At the DFT (r2SCAN) level, Ru shows a DOS near EF (about ±0.2 eV) of 0.752 states/eV per atom and an average vF of 7.150 10⁵ m/s. According to SevenNet-0 (machine-learned potential), Mo2TiCN2 in P-6m2 has a modulus of rigidity (Hill average) of 98.87 GPa, a Hill Young's modulus EH of 268.0 GPa, an elastic modulus C11 of 403.7 GPa, an elastic modulus C12 of 211.3 GPa, an elastic modulus C13 of 243.9 GPa and an elastic modulus C33 of 665.1 GPa. According to DFT-PBEsol, ZnLa in Pm-3m (in the LaCd lattice) has a mean nearest-neighbor separation of 3.344 Å and a mean bond length between the Zn site and its 8 nearest neighbours of 3.344 Å. According to DFT-PBEsol, clausthalite (PbSe) (uniaxial strain ε = -2% along [001]) has a volume of 28 A^3/atom. Measurements on unstrained PbSe (Fm-3m) find a volume of 28.67 Å³/atom (298 K, diffraction). According to DFT-PBEsol, AlCuIr2 in P4/mmm has a DOS near EF (about ±0.2 eV) of 0.935 states/eV per atom, an average vF of 3.084 10⁵ m/s, a modulus of rigidity (Hill average) of 107.2 GPa, a Hill Young's modulus EH of 282.6 GPa, an elastic modulus C11 of 440.3 GPa and an elastic modulus C12 of 122.2 GPa. According to revPBE, A15 Nb3Sb has a volume of 19 A^3/atom. When it is measured, the volume is 18.19 Å³/atom (diffraction). At the PET-OMAD-S (machine-learned potential) level, InTi3N4 in Pm-3m shows a bulk modulus B of 250 GPa. According to DFT (LDA), fcc Ca (ε_biax = -3% in the (001) plane) has a DOS near EF (about ±0.2 eV) of 1.285 states/eV per atom, an average vF of 3.335 10⁵ m/s, a direction-averaged Drude plasma frequency of 3.475 eV, an ab-plane unscreened plasma frequency of 3.520 eV, an intraband plasma energy for polarisation parallel to the c axis of 3.383 eV and a direction-averaged ρλ of 13.25 10⁻¹⁶ Ω m². At the LAK level, PtTiSi in F-43m shows a volume of 17 A^3/atom. At the PET-OMAD-S (machine-learned potential) level, B20 AlPt in P2_13 shows a modulus of rigidity (Hill average) of 71.12 GPa, a Hill Young's modulus EH of 188.9 GPa, an elastic modulus C11 of 286.9 GPa, an elastic modulus C12 of 131.5 GPa, an elastic modulus C44 of 67.06 GPa and an isotropic Poisson ratio (VRH) of 0.328. According to DFT-PBEsol, Zn2CdS3 in I-4m2 has a volume of 21 A^3/atom. According to DFT-PBE, NbAs2 in C2/m has a volume of 18 A^3/atom. When NbAs2 (C2/m) is measured, the volume is 18.01 Å³/atom (295 K, diffraction).